Calculated properties

monoclinic Co3Pt3Cu (space group Cm) (+6.75% [001]/[010] shear strain) was studied in DFT-PBEsol, where its density of states within about 0.2 eV of the Fermi level equals 0.997 states/eV per atom, its spin polarisation near the Fermi level equals -60.84 %, its largest spin moment on one atom equals 1.861 μB, its energy relative to the unstrained cell equals 23.62 meV/atom and its shear stress equals 8.677 GPa.

When unstrained GdMn2Si2 (tetragonal ThCr2Si2-type, I4/mmm) is measured, the saturation moment per atom is 0.9 μB (5 K, vibrating sample magnetometry). Within optPBE-vdW, tetragonal GdMn2Si2 (space group I4/mmm) (-0.8% (001) biaxial strain) is found to have a net magnetic moment of 2.08 μB per atom.